Calculated properties

r²SCAN with spin–orbit coupling predicts that CaHf7O15 (P1) has a bandgap (r2SCAN, SOC included) of 4.71 eV.

r²SCAN with spin–orbit coupling gives SO2Cl2 (Fdd2) a bandgap (r2SCAN, SOC included) of 4.33 eV.

r²SCAN with spin–orbit coupling gives Ba2OF2 (P4_2/mcm) a bandgap (r2SCAN, SOC included) of 2.74 eV.

r²SCAN with spin–orbit coupling gives Cs2Mo2O7 (C2/m) a bandgap (r2SCAN, SOC included) of 4.08 eV.

r²SCAN with spin–orbit coupling gives ScI2Br (Immm) a bandgap (r2SCAN, SOC included) of 1.77 eV.

r²SCAN with spin–orbit coupling gives C8H13ClN4O3 (C2) a bandgap (r2SCAN, SOC included) of 4.69 eV.

r²SCAN with spin–orbit coupling gives CaPdGeO5 (C2/c) a bandgap (r2SCAN, SOC included) of 0.45 eV.

r²SCAN with spin–orbit coupling predicts that TlH4Cl (C2/m) has a bandgap (r2SCAN, SOC included) of 2.92 eV.

r²SCAN with spin–orbit coupling gives C30H40N2O2S4 (P-1) a bandgap (r2SCAN, SOC included) of 1.16 eV.

r²SCAN with spin–orbit coupling gives SrMg2WN4 (Pmn2_1) a bandgap (r2SCAN, SOC included) of 3.28 eV.

r²SCAN with spin–orbit coupling gives CaZr(AsO4)2 (C2/m) a bandgap (r2SCAN, SOC included) of 3.73 eV.

r²SCAN with spin–orbit coupling predicts that LiRaSb (P6_3/mmc) has a bandgap (r2SCAN, SOC included) of 1.06 eV.

r²SCAN with spin–orbit coupling predicts that ordered Sr0.5Ca0.5AlSiN3 (P1) has a bandgap (r2SCAN, SOC included) of 3.77 eV.

r²SCAN with spin–orbit coupling gives Li2CaHfF8 (I-4) a bandgap (r2SCAN, SOC included) of 7.79 eV.

r²SCAN with spin–orbit coupling predicts that C13H14Cl2N2Pb (P2_1/m) has a bandgap (r2SCAN, SOC included) of 3.17 eV.

r²SCAN with spin–orbit coupling gives orthorhombic CaZrO3 (Pnma) a bandgap (r2SCAN, SOC included) of 4.57 eV.

r²SCAN with spin–orbit coupling gives CaC8O4F4·4H2O (P2_1/m) a bandgap (r2SCAN, SOC included) of 3.66 eV.

r²SCAN with spin–orbit coupling predicts that C12H11CdN9O3 (C2) has a bandgap (r2SCAN, SOC included) of 2.95 eV.

r²SCAN with spin–orbit coupling predicts that IrBiP (P2_1/c) has a bandgap (r2SCAN, SOC included) of 0.24 eV.

r²SCAN with spin–orbit coupling predicts that Rb2BaMo2O8 (R-3m) has a bandgap (r2SCAN, SOC included) of 4.94 eV. In the lab, it shows an optical gap of 4.4 eV (UV/Vis-NIR absorption edge).

r²SCAN with spin–orbit coupling gives C6H3N3O9 (P2_1) a bandgap (r2SCAN, SOC included) of 2.48 eV.

r²SCAN with spin–orbit coupling predicts that Ba2TeSe4 (P2_1/m) has a bandgap (r2SCAN, SOC included) of 1.13 eV.

r²SCAN with spin–orbit coupling gives InGaSe3 (P6_1) a bandgap (r2SCAN, SOC included) of 1.82 eV.

r²SCAN with spin–orbit coupling gives Ag2MgSiTe4 (I-42m) a bandgap (r2SCAN, SOC included) of 0.84 eV.

r²SCAN with spin–orbit coupling gives Pd2ZrO6 (P-31m) a bandgap (r2SCAN, SOC included) of 1.53 eV.

r²SCAN with spin–orbit coupling gives CsLi2TeI (I4mm) a bandgap (r2SCAN, SOC included) of 3.10 eV.

r²SCAN with spin–orbit coupling predicts that TlAc(BO3)2 (C2/c) has a bandgap (r2SCAN, SOC included) of 1.58 eV.

r²SCAN with spin–orbit coupling predicts that K2Ca(SeO3)2 (R-3m) has a bandgap (r2SCAN, SOC included) of 4.85 eV.

r²SCAN with spin–orbit coupling gives Hf2ON2 (P1) a bandgap (r2SCAN, SOC included) of 2.41 eV.

r²SCAN with spin–orbit coupling predicts that Na4TlBr5 (Immm) has a bandgap (r2SCAN, SOC included) of 3.04 eV.

r²SCAN with spin–orbit coupling predicts that TiAt2Br (Amm2) has a bandgap (r2SCAN, SOC included) of 0.43 eV.

r²SCAN with spin–orbit coupling gives Rb2Hg2PdBr8 (C2/m) a bandgap (r2SCAN, SOC included) of 1.59 eV.